| Crystal | Symmetry | experiment | Method | Remark | Volume per atom [Å³/atom] |
|---|---|---|---|---|---|
| InNbO6Sr2 | P21/c, monoclinic | volume = 13.36 Å³/atom (diffraction) | BLYP | - | 14.2 |
| B3Ba5FO9 | Pnma, orthorhombic | volume = 16.12 Å³/atom (293 K, diffraction) | r²SCANh | - | 16.1 |
| Ta2NiS5 | Cmcm | - | B3LYP | it relaxed far from the starting structure | 36.1 |
| cotunnite-type Cl2Sn | Pnma, orthorhombic | volume = 26.49 Å³/atom (diffraction) | HSE06+D3 | - | 25.7 |
| Br2Ti | P-3m1, trigonal | - | r²SCAN0 | - | 28.6 |
| rocksalt PbS | - | volume = 26.15 Å³/atom (diffraction) | SCAN | - | 26.4 |
| orthorhombic FeSi2 | - | volume = 12.54 Å³/atom (diffraction) | LAK | - | 12.4 |
| NbSe3 | P21/m, monoclinic | volume = 21.39 Å³/atom (diffraction) | rev-vdW-DF2 | - | 21.6 |
| Heusler GaNi2V | - | volume = 12.23 Å³/atom (diffraction) | MS2 | - | 11.8 |
| GdN | Fm-3m, cubic | volume = 15.62 Å³/atom (diffraction) | r²SCAN0 | - | 15.4 |
| PbHfO3 | Pbam | volume = 13.97 Å³/atom (diffraction) | DFT (PBEsol) | - | 13.9 |
| alpha-BeH2 | Ibam | volume = 8.09 Å³/atom (diffraction) | MACE-MPA-0 (a learned potential that was trained on PBE), at its own relaxed structure and not DFT's | - | 7.8 |
| Cs2Ge3S8Zn | P21/c, monoclinic | volume = 27.55 Å³/atom (293 K, diffraction) | vdW-DF3-opt2 | it relaxed far from the starting structure | 26.8 |
| Cr3Si | Pm-3n | volume = 11.81 Å³/atom (diffraction) | r²SCAN+D4 | - | 11.3 |
| orthorhombic Ag8Se6Sn | - | volume = 22.80 Å³/atom (diffraction) | r²SCAN+D4 | it relaxed far from the starting structure | 22.7 |
| C15 ErPt2 | - | volume = 18.11 Å³/atom (diffraction) | optB86b-vdW | - | 18.3 |